## PbCdSe₂ (R3m)
DFT (LDA) results
volume: 28.5 Å³/atom

## NiCuTe (F4̄3m), under 10 GPa pressure
TM results
volume: 14.9 Å³/atom

## LaIrAs (I41md), -1% biaxial strain in the (100) plane
DFT-PBEsol results
volume: 21.4 Å³/atom

## MgRhCu₂ (I4/mmm)
MACE-MPA-0 (machine-learned potential) results
remark: doubtful: it relaxed to a cell whose proportions differ from the given one's by over 8%
volume: 13.8 Å³/atom

## Mn₃Al (Fm3̄m)
DFT-r2SCAN results
remark: not the ground state; doubtful
volume: 13.2 Å³/atom

## Au4AgIn (C2/m)
PET-OMAD-S (machine-learned potential) results
volume: 17.5 Å³/atom

## Cr3Si-type V₃Pt
DFT (LDA) results
volume: 13.2 Å³/atom
measured: volume 13.89 Å³/atom (diffraction)

## HfTaN₂ (P3̄m1)
DFT-r2SCAN results
volume: 11.3 Å³/atom

## Ta2Nb3VC3 (P3m1)
r2SCAN+D3(BJ) results
volume: 13.3 Å³/atom

## LaNiCuGa (R3m), under uniaxial strain of +1.5% in the [11̄00] direction
DFT-PBEsol results
volume: 18.4 Å³/atom

## InGa3P4 (R3m)
PET-OMat-S (machine-learned potential) results
volume: 22.2 Å³/atom

## SiH3Cl (Cmc21), at 4 GPa
vdW-DF-cx results
volume: 12.2 Å³/atom

## Ir₂Ag (I4/mmm)
optB88-vdW results
volume: 15.7 Å³/atom

## TaIrRhIn (I4̄m2)
DFT-PBEsol results
volume: 15.8 Å³/atom

## Mg₄VPAs₆ (Cm)
DFT-r2SCAN results
volume: 24.7 Å³/atom

## Na₂GeBrCl₃ (Amm2)
DFT-HSE06 results
volume: 26.8 Å³/atom

## Sc₆O (P3̄1m), under uniaxial strain of -4.5% in the [0001] direction
DFT-r2SCAN results
volume: 20.5 Å³/atom

## NbAu₄ (I4/m)
DFT-HSE06 results
volume: 17.3 Å³/atom

## In₃Ga₄SbAs₆ (Cm)
HISS results
volume: 25.5 Å³/atom

## AuCu₄Ag (F4̄3m)
DFT-HSE06 results
volume: 13.9 Å³/atom

## InGaSSe (Cm), -2.25% biaxial strain in the (001) plane
rev-vdW-DF2 results
volume: 23.9 Å³/atom

## RuRhPt4Al6 (I4/mmm)
DFT-r2SCAN results
volume: 14.0 Å³/atom

## NbWRu₆Si₄ (I4/mmm), under uniaxial strain of -1% in the [001] direction
DFT-r2SCAN results
volume: 13.2 Å³/atom

## HfIrCu (Cmcm), +0.8% (010) biaxial strain
DFT-PBEsol results
volume: 15.9 Å³/atom

## V2STe3 (P-3m1)
optPBE-vdW results
volume: 24.7 Å³/atom

## La₃CSb (Pm3̄m)
MS1 results
volume: 27.6 Å³/atom

## Zn4S3Se (I4/mmm)
PET-MAD-S 1.6 (machine-learned potential) results
volume: 16.8 Å³/atom

## Hf2MnRh (P4/mmm)
PET-OMAD-S (machine-learned potential) results
volume: 15.9 Å³/atom

## ZnTi₅ (P6̄m2)
DFT-PBEsol results
volume: 16.4 Å³/atom

## BaLuIn2 (P4/mmm)
DFT-r2SCAN results
volume: 30.8 Å³/atom

## MnSb₂O₆ (P3̄1m)
DFT-PBEsol results
volume: 12.1 Å³/atom
measured: volume 12.16 Å³/atom (298 K, diffraction)

## Au₃In₄ (R3̄m)
DFT-r2SCAN results
volume: 22.8 Å³/atom